First-principles data

rhombohedral Hf3NbC4 (R-3m) / MACE-MPA-0 (machine-learned potential) / lowest Γ-point phonon frequency excluding acoustic modes (imaginary reported as negative) 99.39 cm-1
MoZrTaSe6, sheet / DFT-PBE / magnetization M 0.1 μB/atom
MgSn5O6 (P4mm), -0.75% biaxial strain in the (001) plane / r2SCAN+D3(BJ) / cell volume per atom 17 Å^3/atom
AgAlSb4O12 (P2/m) / PBE+U (remark: doubtful) / near-Fermi-level density of states (DOS, window half-width ≈ 0.4 eV) 0.064 states/eV per atom
PtMn (P4/mmm) / DFT-PBE (remark: doubtful: the run may have ended in a false, metastable or unconverged electronic or spin state) / near-Fermi-level density of states (DOS, window half-width ≈ 0.4 eV) 0.494 states/eV per atom / highest spin moment of any atom 3.904 μB [expt.: ordered moment 4.3 μB (tetragonal, for Mn, 290 K)]
orthorhombic FeCo7 (Cmm2), uniaxial [010] strain of +1% / MACE-MPA-0 (machine-learned potential) / energy difference ΔE with respect to the unstrained lattice 1.038 meV/atom / σ (uniaxial, tension positive) 2.994 GPa
hexagonal Y2InGaO6 (P-6m2), +2% biaxial (0001) strain at constant perpendicular cell length / DFT-PBEsol / average distance from each atom to its closest neighbor 2.082 Å / smallest first-neighbour distance of gallium 1.860 Å / distance from gallium to the furthest atom in its first coordination sphere 2.114 Å
orthorhombic Pb2ZrSnO6 (Amm2), (001) biaxial strain, ε = +1% / DFT-PBEsol / energy difference ΔE with respect to the unstrained lattice 1.907 meV/atom / mean in-plane stress (negative in compression) 2.423 GPa
rhombohedral Mg2BeZnTe4 (R3m) / DFT-PBE / electron band mass 0.14 m_0
orthorhombic TaMoRuCo (Pmmm) / PET-OMat-S (machine-learned potential) / cell volume per atom 14 Å^3/atom
cubic YRuBi (F-43m) / SCAN / lowest Γ-point phonon frequency excluding acoustic modes (imaginary reported as negative) 108.0 cm-1
orthorhombic Ag3PS4 (Pmn2_1) / PET-OMat-S (machine-learned potential) / ΔE_f -0.2 eV atom⁻¹
LiMg2 (P-3m1), +2.25% uniaxial strain along [11-20] / PBE+D3 / near-Fermi-level density of states (DOS, window half-width ≈ 0.2 eV) 0.406 states/eV per atom
α-MoTe2, uniaxial [11-20] strain of +1% / r2SCAN+rVV10 / calculated direct band gap 1.050 eV [expt.: unstrained MoTe2 (P63/mmc): smallest direct gap 1.03 eV (room-temperature photoluminescence)]
Sn3Si (P-6m2) / DFT-r2SCAN / ΔE_f 0.1 eV atom⁻¹
zinc-blende InP / DFT-PBE / cell volume per atom 26 Å^3/atom [expt.: volume 25.03 Å³/atom (diffraction)]
cubic Cs2S (Fm-3m) / DFT-PBE / calculated direct band gap 2.502 eV
trigonal ScBN2 (P3m1), 5 GPa / DFT-PBEsol / c44 -133.4 GPa
orthorhombic MgAu3 (Cmmm) / DFT-PBE / cell volume per atom 18 Å^3/atom [expt.: MgAu3 (Cmcm): volume 16.92 Å³/atom (diffraction)]
monoclinic VBrCl (Cm) / MACE-MPA-0+D3(BJ) (machine-learned potential) (remark: doubtful) / cell volume per atom 23 Å^3/atom
tetragonal In3P2Sb (I-4m2) / DFT (LDA) (remark: without LO-TO splitting) / ω_max(Γ) 305 cm-1 [expt.: In3P2Sb (alloy, F-43m): highest zone-centre phonon 295 cm⁻¹ (film, room-temperature Raman scattering)]
D024 HfPt3 (P63/mmc) / vdW-DF-cx / near-Fermi-level density of states (DOS, window half-width ≈ 0.4 eV) 0.202 states/eV per atom
alpha-quartz-type CO2 / DFT-r2SCAN / calculated direct band gap 7.213 eV
rhombohedral CoPd (R-3m), uniaxial [0001] strain of -1% / RPBE / calculated energy band gap 0.0 eV [expt.: unstrained Pd0.5Co0.5 (alloy): band gap 0 eV (metallic, no gap)]